Simulation summary

Q: What does r2SCAN+rVV10 give for ScTlF$_{6}$ (R$\bar{3}$, no. 148)?
A: The electron effective mass is 0.91 electron masses.

Q: What does RPBE give for the ZnCo$_{2}$Si (102) surface (P4/mmm, no. 123)?
A: The adsorption energy of H by RPBE is -0.50 eV, the adsorption energy of OH by RPBE is -0.13 eV and the adsorption energy of H less that of OH by RPBE is -0.37 eV.

Task: estimate the r2SCAN+rVV10 result for the (100) surface of Mg2PN3 (Cmc21).
Answer: ionization energy 3.79 eV

Q: What does r2SCANh give for Mg3Hg12RuS16 (I-43m)?
A: The density is 6.44 g/cm³ and the energy above competing phases is 114 meV/atom.

Experimentally, Y2BaSe4 (Pnma) has a density of 5.23 g/cm³ (CaFe2O4 type, pycnometric).
Task: estimate the r²SCAN result for Y$_{2}$BaSe$_{4}$ (Pnma, no. 62).
Answer: density 5.14 g/cm³, energy above competing phases -61 meV/atom and cohesive energy 5.23 eV/atom

Task: estimate the the study of a defect (r2SCAN, against HSE06's band edges) result for Au on the Si site in 4H-carborundum.
Answer: defect's formation energy in mid-gap, under the growth that favours it 5.94 eV and defect's formation energy in mid-gap on its cheapest site, under the growth that favours it 5.94 eV

Task: estimate the r²SCAN result for Bi5Ga2O12 (C2/m).
Answer: density 8.91 g/cm³, energy above competing phases 61 meV/atom, cohesive energy 4.05 eV/atom and states at Fermi level 0.33 per eV per atom

Task: estimate the r2SCAN+rVV10 result for YSb$_{3}$Te$_{6}$ (R$\bar{3}$m, no. 166).
Answer: shear modulus 18 GPa and Young's modulus 44 GPa

Task: estimate the r²SCAN result for Mg8Hg3RuS12 (P1).
Answer: formation energy -1.08 eV per atom

Task: estimate the r2SCAN+rVV10 result for the LaSbS (001) surface (P4/nmm, no. 129).
Answer: work function 4.39 eV

Experimentally, FePO4 (Pnma) has an ordered moment of 4.15 μB (for Fe, at 2 K, by neutron diffraction, on a powder).
Q: What does r2SCAN+U give for FePO4 (Pbca)?
A: The largest atomic moment is 3.85 μB, the magnetisation is 0.00 T and the lead of parallel spins over the best other order is -17 meV per magnetic atom.

Q: What does r²SCAN give for Er$_{3}$OS$_{2}$F$_{3}$ (Cc, no. 9)?
A: The volume is 15.0 Å³ per atom.